Calculated properties

* tetragonal Ta$_{2}$WC$_{3}$ (I4/mmm): PET-OMat-S (machine-learned potential) polycrystalline shear modulus in the Voigt-Reuss-Hill approximation 179.6 GPa, Hill-averaged Young's modulus 455.0 GPa, elastic stiffness coefficient c$_{11}$ 567.2 GPa, elastic stiffness coefficient c$_{12}$ 256.3 GPa, elastic stiffness coefficient c$_{13}$ 156.3 GPa, elastic stiffness coefficient c$_{33}$ 654.0 GPa
* orthorhombic TaVO$_{4}$ (Pmn2$_{1}$): SevenNet-0 (machine-learned potential) polycrystalline shear modulus in the Voigt-Reuss-Hill approximation 55.53 GPa, Hill-averaged Young's modulus 145.8 GPa, Poisson's ratio (Voigt–Reuss–Hill average) 0.312, polycrystalline longitudinal sound velocity 5.392 km/s, polycrystalline shear wave velocity 2.817 km/s, elastic Debye temperature θ$_{D}$ 413.2 K
* PbGa4 (P4/nbm): MACE-MPA-0 (machine-learned potential) polycrystalline shear modulus in the Voigt-Reuss-Hill approximation 4.66 GPa, Hill-averaged Young's modulus 13.48 GPa, elastic stiffness coefficient c$_{11}$ 52.72 GPa, elastic stiffness coefficient c$_{12}$ 39.39 GPa, elastic stiffness coefficient c$_{13}$ 31.74 GPa, elastic stiffness coefficient c$_{33}$ 61.16 GPa
* trigonal Sn$_{3}$S$_{2}$Se (P-3m1), cell parameters taken from Pb$_{3}$S$_{2}$Se: PET-MAD-S 1.6 (machine-learned potential) polycrystalline shear modulus in the Voigt-Reuss-Hill approximation 23.80 GPa, Hill-averaged Young's modulus 59.26 GPa, elastic stiffness coefficient c$_{11}$ 69.02 GPa, elastic stiffness coefficient c$_{12}$ 21.37 GPa, elastic stiffness coefficient c$_{13}$ 26.31 GPa, elastic stiffness coefficient c$_{33}$ 62.37 GPa
* cubic AlCu (Pm-3m): CHGNet 0.3.0 (machine-learned potential) (remark: doubtful: the cell is unstable against strain in DFT) polycrystalline shear modulus in the Voigt-Reuss-Hill approximation 12.24 GPa, Hill-averaged Young's modulus 35.51 GPa, elastic stiffness coefficient c$_{11}$ 122.8 GPa, elastic stiffness coefficient c$_{12}$ 119.3 GPa, elastic stiffness coefficient c$_{44}$ 32.85 GPa, Poisson's ratio (Voigt–Reuss–Hill average) 0.451 [lab value: AlCu (C2/m): Young's modulus = 155 GPa]
* rhombohedral Co$_{5}$Pd (R32): EAM (force field) polycrystalline shear modulus in the Voigt-Reuss-Hill approximation 56.78 GPa, Hill-averaged Young's modulus 154.5 GPa, elastic stiffness coefficient c$_{11}$ 253.5 GPa, elastic stiffness coefficient c$_{12}$ 163.3 GPa, elastic stiffness coefficient c$_{13}$ 128.0 GPa, elastic stiffness coefficient c$_{33}$ 316.2 GPa
* Ga2O3 (R-3c), on the lattice of Al2O3: GGA-PBE polycrystalline shear modulus in the Voigt-Reuss-Hill approximation 119.3 GPa, Hill-averaged Young's modulus 322.1 GPa, elastic stiffness coefficient c$_{11}$ 550.1 GPa, elastic stiffness coefficient c$_{12}$ 310.1 GPa, elastic stiffness coefficient c$_{13}$ 261.6 GPa [lab value: Ga2O3 (R-3c): Young's modulus = 283.4 GPa (film, (0001) face, nanoindentation); unstrained Ga2O3 (β, C2/m): shear modulus = 88 GPa (298 K, Voigt average of measured single-crystal stiffnesses)]
* hexagonal NbMo$_{2}$N$_{3}$ (P-6m2): PET-MAD-S 1.6 (machine-learned potential) polycrystalline shear modulus in the Voigt-Reuss-Hill approximation 180.9 GPa, Hill-averaged Young's modulus 450.8 GPa, relative energy E$_{rel}$ (reference: P-3m1 ordering) 2.621 meV atom⁻¹, Poisson's ratio (Voigt–Reuss–Hill average) 0.246, polycrystalline longitudinal sound velocity 7.813 km/s, polycrystalline shear wave velocity 4.535 km/s
* rhombohedral Ga$_{2}$TeSe (R3m): PET-OMAD-S+D3(BJ) (machine-learned potential) polycrystalline shear modulus in the Voigt-Reuss-Hill approximation 21.05 GPa, Hill-averaged Young's modulus 52.98 GPa, elastic stiffness coefficient c$_{11}$ 85.96 GPa, elastic stiffness coefficient c$_{12}$ 25.56 GPa, elastic stiffness coefficient c$_{13}$ 17.64 GPa, elastic stiffness coefficient c$_{33}$ 49.39 GPa
* orthorhombic Pt$_{3}$Cu$_{3}$SnSb (Pmm2): SevenNet-l3i5 (machine-learned potential) polycrystalline shear modulus in the Voigt-Reuss-Hill approximation 13.94 GPa, Hill-averaged Young's modulus 40.38 GPa
* B2 TiRu (Pm-3m): MACE-MPA-0 (machine-learned potential) polycrystalline shear modulus in the Voigt-Reuss-Hill approximation 101.9 GPa, Hill-averaged Young's modulus 266.7 GPa, elastic stiffness coefficient c$_{11}$ 418.4 GPa, elastic stiffness coefficient c$_{12}$ 138.5 GPa, elastic stiffness coefficient c$_{44}$ 82.27 GPa, Poisson's ratio (Voigt–Reuss–Hill average) 0.308
* monoclinic CsRbGa$_{6}$ (Cm): SevenNet-l3i5 (machine-learned potential) polycrystalline shear modulus in the Voigt-Reuss-Hill approximation 9.51 GPa, Hill-averaged Young's modulus 25.62 GPa, Poisson's ratio (Voigt–Reuss–Hill average) 0.347, polycrystalline longitudinal sound velocity 2.854 km/s, polycrystalline shear wave velocity 1.380 km/s, elastic Debye temperature θ$_{D}$ 154.9 K
* Zn2SeTe (P3m1): PET-OMat-S (machine-learned potential) polycrystalline shear modulus in the Voigt-Reuss-Hill approximation 22.71 GPa, Hill-averaged Young's modulus 58.63 GPa, elastic stiffness coefficient c$_{11}$ 79.05 GPa, elastic stiffness coefficient c$_{12}$ 35.54 GPa, elastic stiffness coefficient c$_{13}$ 24.27 GPa, elastic stiffness coefficient c$_{33}$ 94.59 GPa
* rhombohedral Ag$_{2}$TaNbO$_{6}$ (R3): MACE-MPA-0 (machine-learned potential) polycrystalline shear modulus in the Voigt-Reuss-Hill approximation 39.13 GPa, Hill-averaged Young's modulus 106.2 GPa, elastic stiffness coefficient c$_{11}$ 201.9 GPa, elastic stiffness coefficient c$_{12}$ 103.2 GPa, elastic stiffness coefficient c$_{13}$ 82.69 GPa, elastic stiffness coefficient c$_{33}$ 177.0 GPa
* hexagonal Pt$_{6}$TiSi$_{2}$ (P-62m): PET-OMAD-S (machine-learned potential) polycrystalline shear modulus in the Voigt-Reuss-Hill approximation 40.29 GPa, Hill-averaged Young's modulus 113.8 GPa, elastic stiffness coefficient c$_{11}$ 281.2 GPa, elastic stiffness coefficient c$_{12}$ 244.7 GPa, elastic stiffness coefficient c$_{13}$ 191.5 GPa, elastic stiffness coefficient c$_{33}$ 210.8 GPa
* BaEu3O4 (Pm-3m): GGA-PBE polycrystalline shear modulus in the Voigt-Reuss-Hill approximation 52.30 GPa, Hill-averaged Young's modulus 130.5 GPa, elastic stiffness coefficient c$_{11}$ 166.9 GPa, elastic stiffness coefficient c$_{12}$ 45.81 GPa, elastic stiffness coefficient c$_{44}$ 47.41 GPa, maximum site-projected spin moment 6.639 μB